Computed values

CuAlSnS4 (Imma, No. 74) was studied in a learned potential, quasi-harmonic to first order, on a structure that the potential relaxed and DFT didn't, where its axial thermal expansivity (1/c)(dc/dT) at room temperature from an ML potential equals 9.6 10⁻⁶/K.

V4GaSnC2 (P-6m2, No. 187) was studied in a learned potential, quasi-harmonic to first order, on a structure that the potential relaxed and DFT didn't, where its axial thermal expansivity (1/c)(dc/dT) at room temperature from an ML potential equals 10.0 10⁻⁶/K.

MgScAlO4 (R3m, No. 160) was studied in a learned potential, quasi-harmonic to first order, on a structure that the potential relaxed and DFT didn't, where its axial thermal expansivity (1/c)(dc/dT) at room temperature from an ML potential equals 4.2 10⁻⁶/K. As measured, MgScAlO4 (R-3m) has a linear thermal expansion coefficient of 12.64 10⁻⁶/K (along c, 273 K, high-resolution XRD).

ZnAl2O4 spinel (Fd-3m) was studied in a learned potential, quasi-harmonic to first order, on a structure that the potential relaxed and DFT didn't, where its axial thermal expansivity (1/c)(dc/dT) at room temperature from an ML potential equals 5.3 10⁻⁶/K. When it is measured, the linear thermal expansion coefficient is 8.7 10⁻⁶/K (spinel, mean value).

Mn2FeNbO6 (R3, No. 146) was studied in a learned potential, quasi-harmonic to first order, on a structure that the potential relaxed and DFT didn't, where its axial thermal expansivity (1/c)(dc/dT) at room temperature from an ML potential equals 6.5 10⁻⁶/K.

Within a learned potential, quasi-harmonic to first order, on a structure that the potential relaxed and DFT didn't, cubic spinel zinc indate is found to have an axial thermal expansivity (1/c)(dc/dT) at room temperature from an ML potential of 5.8 10⁻⁶/K.

ZrNb3C4 (R-3m) was studied in a learned potential, quasi-harmonic to first order, on a structure that the potential relaxed and DFT didn't, where its axial thermal expansivity (1/c)(dc/dT) at room temperature from an ML potential equals 5.5 10⁻⁶/K.

Within a learned potential, quasi-harmonic to first order, on a structure that the potential relaxed and DFT didn't, digallium pentatelluride (I4/m, No. 87) is found to have an axial thermal expansivity (1/c)(dc/dT) at room temperature from an ML potential of 10.8 10⁻⁶/K.

CoB (Pnma) was studied in a learned potential, quasi-harmonic to first order, on a structure that the potential relaxed and DFT didn't, where its axial thermal expansivity (1/c)(dc/dT) at room temperature from an ML potential equals 9.6 10⁻⁶/K.

Within a learned potential, quasi-harmonic to first order, on a structure that the potential relaxed and DFT didn't, orthorhombic CaZrO3 (Pnma) is found to have an axial thermal expansivity (1/c)(dc/dT) at room temperature from an ML potential of 11.8 10⁻⁶/K. Experimentally, CaZrO3 (Pnma) has a linear thermal expansion coefficient of 15.1 10⁻⁶/K (along c, 298 to 1675 K, high-temperature X-ray diffraction).

Within a learned potential, quasi-harmonic to first order, on a structure that the potential relaxed and DFT didn't, TaWB2 (Amm2, No. 38) is found to have an axial thermal expansivity (1/c)(dc/dT) at room temperature from an ML potential of 4.8 10⁻⁶/K.

Within a learned potential, quasi-harmonic to first order, on a structure that the potential relaxed and DFT didn't, Hf4BN3 (Pm-3m, No. 221) is found to have an axial thermal expansivity (1/c)(dc/dT) at room temperature from an ML potential of 6.2 10⁻⁶/K.